Calculated properties

Task: estimate the r2SCAN meta-GGA result for NbAuAl₂ (space group P4/mmm, tetragonal) (ε_biax = +2% in the (100) plane, all other strains zero).
Answer: lowest optical phonon at the zone centre (negative if imaginary) 65.01 cm⁻¹

Q: What does DFT (PBEsol) give for Zn₂ZrO₄ (space group Pbam, orthorhombic)?
A: The lowest optical phonon at the zone centre (negative if imaginary) is 57.02 cm⁻¹, the mean electronic relative permittivity is 4.849 and the long-wavelength refractive index (mean over directions) is 2.202.

Q: What does HSE06 hybrid DFT give for Zn₂GaNO₂ (space group Cmc2₁, orthorhombic)?
A: The lowest optical phonon at the zone centre (negative if imaginary) is 111.0 cm⁻¹.

Task: estimate the PET-OMat-S+D3(BJ) (machine-learned potential) result for MgBiSbF12 (space group P1).
Answer: lowest optical phonon at the zone centre (negative if imaginary) 65.33 cm⁻¹

Task: estimate the PET-OMat-S (machine-learned potential) result for Mg₂Cu₃Ge (space group R-3m, rhombohedral).
Answer: lowest optical phonon at the zone centre (negative if imaginary) 85.72 cm⁻¹

Q: What does r2SCAN meta-GGA give for VCo₃Ga₄ (space group P4/mmm, tetragonal)?
A: The lowest optical phonon at the zone centre (negative if imaginary) is 94.36 cm⁻¹.

Q: What does r2SCAN+D3(BJ)-ATM give for alpha-Li₂O (ε_biax = +2.4% in the (110) plane, all other strains zero)?
A: The lowest optical phonon at the zone centre (negative if imaginary) is 413.3 cm⁻¹, the mean electronic relative permittivity is 2.742 and the long-wavelength refractive index (mean over directions) is 1.656.
When unstrained Li2O (Fm-3m) is measured, the electronic permittivity is 2.68 (infrared reflectivity) and the refractive index is 1.644 (at 589.3 nm, 293 K).

Task: estimate the r2SCAN meta-GGA result for ordered Sc₀.₅In₀.₅N (space group Pmn2₁, orthorhombic).
Answer: lowest optical phonon at the zone centre (negative if imaginary) 100.1 cm⁻¹, mean lattice thermal conductivity at 300 K 38.77 W/(m K) and mean lattice thermal conductivity at 300 K with a single isotope of each element 38.91 W/(m K)

Q: What does DFT (PBEsol) give for Mg2HgZnS4 (space group P3m1)?
A: The lowest optical phonon at the zone centre (negative if imaginary) is 29.23 cm⁻¹.

Task: estimate the DFT (PBEsol) result for cubic BaSi₂ ((111) in-plane biaxial strain of -2%).
Answer: lowest optical phonon at the zone centre (negative if imaginary) 55.59 cm⁻¹

Q: What does DFT (PBEsol) give for ordered Cs₁.₅Li₁.₅P (space group R-3m, rhombohedral) (using the Cs₃Li₃As₂ cell parameters)?
A: The lowest optical phonon at the zone centre (negative if imaginary) is 31.29 cm⁻¹.

Q: What does PET-OMAD-S (machine-learned potential) give for IrIn₆ (space group P4/mmm, tetragonal) (ε_biax = -3% in the (001) plane, all other strains zero)?
A: The lowest optical phonon at the zone centre (negative if imaginary) is 35.49 cm⁻¹.